DFT results

[vdW-DF-cx] Ag3SBr [R3], in the unit cell of Ag3SI (remark: without LO-TO splitting): highest zone-center phonon frequency = 262 cm-1
[PBE+D3(BJ)] AlPS4 [P-42c]: volume = 23 Å³/atom; vs experiment: AlPS4 (P222): volume = 23.99 Å³/atom (diffraction)
[PW91] SnK4S4 [P-43m]: volume = 31 Å³/atom
[PBEsol] low-temperature 2H-MnBaO3: volume = 14 Å³/atom; vs experiment: volume = 13.46 Å³/atom (diffraction)
[PBEsol+U] Cu2SiO4 [I-42m] (remark: not the ground state): calculated band gap = 1.1 eV
[LDA] MoC [P3m1], +3% biaxial strain in the (0001) plane: strain normal to the (0001) plane = -2.725 %
[PBEsol] SnTiHf4S12, atomically thin sheet: ionization energy = 6.3 eV
[PBEsol] W2S3Se, atomically thin sheet, -0.5% in-plane uniaxial strain perpendicular to the shortest lattice vector: energy relative to the unstrained cell = 0.378 meV/atom, uniaxial stress, positive in tension = -0.717 N/m
[PW91] MnNi2Si [Fm-3m] (remark: doubtful: the average over energy may be far from the value at the Fermi level itself, and can even change the other way): density of states within about 0.4 eV of the Fermi level = 0.650 states/eV per atom
[rev-vdW-DF2] W3VTa2 [Cmmm]: density of states within about 0.2 eV of the Fermi level = 0.736 states/eV per atom
[MACE-MPA-0 (machine-learned potential)] SiGe [Pmna], applied [100]–[010] shear of +3% (remark: without LO-TO splitting): highest zone-center phonon frequency = 419 cm-1; vs experiment: Si0.5Ge0.5 (diamond-type random alloy, Fd-3m): highest zone-centre phonon = 490 cm⁻¹ (film, 300 K, Raman scattering)
[HSE06@PBE] Al2PAs [P3m1]: calculated band gap = 2.4 eV
[r2SCAN] GaAlAsP [Pmm2], biaxial ε∥ = -2.4%, (010) plane: volume = 21 Å³/atom
[PBE] Ti3ZnLa2O10 [I-4m2], biaxial ε∥ = -0.5%, (001) plane: energy relative to the unstrained cell = 0.497 meV/atom, mean in-plane stress, positive in tension = -1.178 GPa
[r2SCAN+D3(BJ)] GaScAu2Se4 [P-3m1]: elastic Debye temperature = 170.4 K
[PBEsol] Zn2CdMg2O5 [R3m], uniaxial [0001] strain of -1.5%: volume = 13 Å³/atom
[GFN1-xTB (tight binding)] Al5P3As2 [R3m]: shear modulus (Hill average) = 34.19 GPa, Young's modulus (Hill average) = 88.02 GPa, elastic constant C11 = 122.9 GPa, elastic constant C12 = 46.71 GPa, elastic constant C13 = 37.68 GPa, elastic constant C33 = 130.1 GPa
[SevenNet-l3i5 (machine-learned potential)] Sn2Mg4SiGeN8 [P1]: volume = 13 Å³/atom
[GFN1-xTB (tight binding)] Nb2S5 [I4/mmm] (remark: without LO-TO splitting): highest zone-center phonon frequency = 483 cm-1
[PBE] LiSbSe2 [Cm]: volume = 25 Å³/atom
[PBEsol] SnO, atomically thin sheet, biaxially strained in plane by +4%: electron affinity = 2.8 eV
[rSCAN] wurtzite BN: calculated smallest direct gap = 8.890 eV; vs experiment: BN (hexagonal layered, P63/mmc): smallest direct gap = 6.36 eV (film, 300 K, photocurrent excitation spectroscopy)
[r2SCAN] Mn3La2Li2O10 [I4/mmm]: largest spin moment on one atom = 2.840 μB
[r2SCAN] Al2GaIn2P5 [R3m], uniaxial [1-100] strain of +3.6%: volume = 23 Å³/atom
[PBE+U] Ba2LuVO6 [Fm-3m]: largest spin moment on one atom = 0.000 μB
[PET-OMat-S (machine-learned potential)] CoAu2Ag [C2/m]: shear modulus (Hill average) = 25.30 GPa, Young's modulus (Hill average) = 70.91 GPa, Poisson's ratio (Hill average) = 0.401, longitudinal speed of sound in a polycrystal = 3.288 km/s, transverse speed of sound in a polycrystal = 1.337 km/s, elastic Debye temperature = 177.2 K
[PBE] HfTaTi2Si4 [Pmmm], +2% biaxial strain parallel to (001), zero out-of-plane strain: density of states within about 0.2 eV of the Fermi level = 0.596 states/eV per atom, energy relative to the unstrained cell = 10.13 meV/atom, mean in-plane stress, positive in tension = 5.005 GPa
[PBE] InYH6O6 [P-6]: calculated band gap = 3.1 eV
[PBE+D3(BJ)] TiPtSe2Te2 [P3m1]: volume = 23 Å³/atom
[PBE] V2MoNbO8 [Pmmm]: volume = 11 Å³/atom
[PBEsol] NbCrS4 [Cmmm], ferromagnetic (110) planes stacked antiferromagnetically: calculated band gap = 0.0 eV
[MS2] Mo3WTe8 [P-6m2] (remark: doubtful: it includes the strain energy of another functional's geometry): formation energy = -0.2 eV/atom